Computed values

HSE06 gives Y substituting for Sr in SrSc2O4 (Cmcm) (1 in 6) a calculated max. energy gap near E$_F$ of 4.182 eV and a calculated gap between the highest occupied and lowest unoccupied levels of 0.000 eV. DD-RSH-CAM predicts that S substituting for O (site 1 of 3) in Sr2MgMoO6 (P-1) (1 in 24) has a calculated max. energy gap near E$_F$ of 3.791 eV and a calculated gap between the highest occupied and lowest unoccupied levels of 3.791 eV. Experiment gives undoped Sr2MgMoO6 (P-1) an optical gap of 2.7 eV (at room temperature, from the onset of optical absorption). r2SCANh predicts that a neutral Sc vacancy (site 1 of 3) in Y2Sc3InN6 (Pm) (24-atom cell) (remark: doubtful: the moment doesn't fit the electron count, so bands are partly filled on this k-mesh) has a calculated max. energy gap near E$_F$ of 1.141 eV, a calculated gap between the highest occupied and lowest unoccupied levels of 0.000 eV, a total magnetization of the cell of 2.25 Bohr magnetons and a maximum local spin moment of 0.480 Bohr magnetons. TPSSh predicts that trigonal NaGeBiTe$_3$ (P3m1, no. 156) has a calculated max. energy gap near E$_F$ of 1.353 eV and a calculated gap between the highest occupied and lowest unoccupied levels of 1.353 eV. RS-DDH gives a Te-for-Sn substitution (site 2 of 2) in rhombohedral tin disulfide (R-3m, no. 166) (substituted fraction x = 1/12) a calculated max. energy gap near E$_F$ of 1.526 eV and a calculated gap between the highest occupied and lowest unoccupied levels of 1.526 eV. Experimentally, undoped SnS2 (P-3m1) has a band gap of 2.34 eV (indirect absorption edge at 5-300 K). HSE06 predicts that In5AlPSb5 (P1) has a calculated max. energy gap near E$_F$ of 0.367 eV and a calculated gap between the highest occupied and lowest unoccupied levels of 0.367 eV. BEEF-vdW predicts that neutral interstitial O in monoclinic MnSb$_4$Se$_7$ (C2/m, no. 12) (36-atom supercell) (remark: not the ground state; doubtful: the moment doesn't fit the electron count, so bands are partly filled on this k-mesh) has a calculated max. energy gap near E$_F$ of 0.411 eV and a calculated gap between the highest occupied and lowest unoccupied levels of 0.000 eV. HSE06 gives neutral interstitial Li in cubic Mg$_4$HfSnO$_8$ (F-43m, no. 216) (28-atom supercell) a calculated max. energy gap near E$_F$ of 3.488 eV and a calculated gap between the highest occupied and lowest unoccupied levels of 0.000 eV. HSE12s predicts that a Ta-for-Bi substitution in rhombohedral bismuth telluride (substituted fraction x = 1/14) has a calculated max. energy gap near E$_F$ of 0.399 eV, a total magnetization of the cell of 2 Bohr magnetons and a maximum local spin moment of 1.243 Bohr magnetons. When undoped Bi2Te3 (R-3m) is measured, the band gap is 0.15 eV (300 K). HSE06 predicts that O substituting for N (next to 1 Li, 1 Nb and 4 Sc) in LiSc2NbN4 (Fmm2) (1 in 16) (remark: doubtful: the k-mesh, or the interpolation on it, may be too coarse) has a calculated max. energy gap near E$_F$ of 1.361 eV. DD-r2SCANH gives Cl substituting for O (4-fold site) in KCrS2O8 (P-3) (1 in 24) a calculated max. energy gap near E$_F$ of 3.971 eV, a calculated gap between the highest occupied and lowest unoccupied levels of 3.971 eV, a total magnetization of the cell of 10 Bohr magnetons and a maximum local spin moment of 2.643 Bohr magnetons. HISS gives orthorhombic AgCrTiS$_4$ (I2$_1$2$_1$2$_1$, no. 24) a calculated max. energy gap near E$_F$ of 0.941 eV, a calculated gap between the highest occupied and lowest unoccupied levels of 0.941 eV and a maximum local spin moment of 2.951 Bohr magnetons. SOGGA11 gives a Ba-for-Sr substitution in tetragonal strontium titanate (I4/mcm, no. 140) (substituted fraction x = 1/8) (remark: doubtful) a calculated max. energy gap near E$_F$ of 1.900 eV and a calculated gap between the highest occupied and lowest unoccupied levels of 1.900 eV. Measurements on undoped SrTiO3 (I4/mcm) find a band gap of 3.2 eV (single crystal, 4.2 K, spectroscopic ellipsometry). r²SCAN predicts that tetragonal K$_2$Ca$_2$PAs (P4mm, no. 99) has a calculated max. energy gap near E$_F$ of 2.045 eV and a calculated gap between the highest occupied and lowest unoccupied levels of 2.045 eV. HSE06 gives orthorhombic LaGaSe$_2$ (Pmc2$_1$, no. 26) a calculated max. energy gap near E$_F$ of 1.002 eV and a calculated gap between the highest occupied and lowest unoccupied levels of 1.002 eV. PBEsol predicts that a neutral Mg-site vacancy (site 1 of 4) in monoclinic Mg$_2$CdZnO$_4$ (Pm, no. 6) (32-atom supercell) has a calculated max. energy gap near E$_F$ of 1.132 eV and a calculated gap between the highest occupied and lowest unoccupied levels of 0.000 eV. r2SCAN+rVV10 gives monoclinic PZT 75/25 (Cm, no. 8) a calculated max. energy gap near E$_F$ of 3.289 eV and a calculated gap between the highest occupied and lowest unoccupied levels of 3.289 eV. r2SCAN+rVV10 gives a Zn-for-Ga substitution (site 4 of 4) in hexagonal Ga$_4$SeS$_3$ (P-6m2, no. 187) (substituted fraction x = 1/24) a calculated max. energy gap near E$_F$ of 1.381 eV and a calculated gap between the highest occupied and lowest unoccupied levels of 0.000 eV. HSE06 gives monoclinic Ba$_2$TaN$_3$ (C2/c, no. 15) a calculated max. energy gap near E$_F$ of 3.000 eV and a calculated gap between the highest occupied and lowest unoccupied levels of 3.000 eV. DD-PBE0 predicts that a neutral In-site vacancy in monoclinic indium sulfide (Cm, no. 8) (35-atom supercell) (remark: doubtful) has a calculated max. energy gap near E$_F$ of 1.353 eV. Experiment gives undoped In2S3 (β, I41/amd) a band gap of 2.0 eV (direct). DD-PBE0 predicts that monoclinic lutetium tantalate (P2$_1$/c, no. 14) has a calculated max. energy gap near E$_F$ of 5.872 eV and a calculated gap between the highest occupied and lowest unoccupied levels of 5.872 eV. PBEsol gives orthorhombic In$_2$Al$_3$PSb$_4$ (Imm2, no. 44) a calculated max. energy gap near E$_F$ of 0.290 eV and a calculated gap between the highest occupied and lowest unoccupied levels of 0.290 eV. r²SCAN predicts that a Se-for-O substitution (site 3 of 3) in monoclinic sodium tellurite (P2$_1$/c, no. 14) (substituted fraction x = 1/24) has a calculated max. energy gap near E$_F$ of 3.377 eV and a calculated gap between the highest occupied and lowest unoccupied levels of 3.377 eV. HSE06 predicts that tetragonal zircon bismuth vanadate has a calculated max. energy gap near E$_F$ of 3.728 eV and a calculated gap between the highest occupied and lowest unoccupied levels of 3.728 eV. HSE06 gives a neutral Tl self-interstitial in cubic Fr$_2$ScTlBr$_6$ (Fm-3m, no. 225) (30-atom supercell) a calculated max. energy gap near E$_F$ of 2.862 eV, a calculated gap between the highest occupied and lowest unoccupied levels of 0.145 eV, a total magnetization of the cell of 1 Bohr magnetons and a maximum local spin moment of 0.255 Bohr magnetons. HSE06 predicts that neutral antisite In on the Ga sublattice in tetragonal MgInGaTe$_4$ (I-4, no. 82) (35-atom supercell) has a calculated max. energy gap near E$_F$ of 2.137 eV and a calculated gap between the highest occupied and lowest unoccupied levels of 2.137 eV. r2SCAN0 predicts that trigonal In$_5$GaP$_4$As$_2$ (P3m1, no. 156) has a calculated max. energy gap near E$_F$ of 1.883 eV and a calculated gap between the highest occupied and lowest unoccupied levels of 1.883 eV. DD-PBE0 predicts that bridgmanite (magnesium metasilicate) has a calculated max. energy gap near E$_F$ of 9.542 eV and a calculated gap between the highest occupied and lowest unoccupied levels of 9.542 eV. When MgSiO3 (enstatite, Pbca) is measured, the band gap is 8.8 eV (300 K, normal-incidence specular reflectance). r²SCAN gives a neutral H vacancy (site 2 of 3) in CsB3H8 (Cmcm) (72-atom cell) a calculated max. energy gap near E$_F$ of 2.530 eV and a calculated gap between the highest occupied and lowest unoccupied levels of 1.798 eV. ωB97X predicts that neutral antisite Bi on the Sb sublattice in triclinic IrBiSb (P-1, no. 2) (36-atom supercell) has a calculated max. energy gap near E$_F$ of 4.541 eV and a calculated gap between the highest occupied and lowest unoccupied levels of 4.541 eV. PBEsol gives a neutral O interstitial in Fr2NaFeCl6 (Fm-3m) (30-atom cell) (remark: doubtful) a calculated max. energy gap near E$_F$ of 0.286 eV. r²SCAN gives a neutral Zn-site vacancy (site 2 of 2) in monoclinic Hg$_3$Zn$_2$Se$_5$ (Cm, no. 8) (30-atom supercell) a calculated max. energy gap near E$_F$ of 0.385 eV and a calculated gap between the highest occupied and lowest unoccupied levels of 0.000 eV.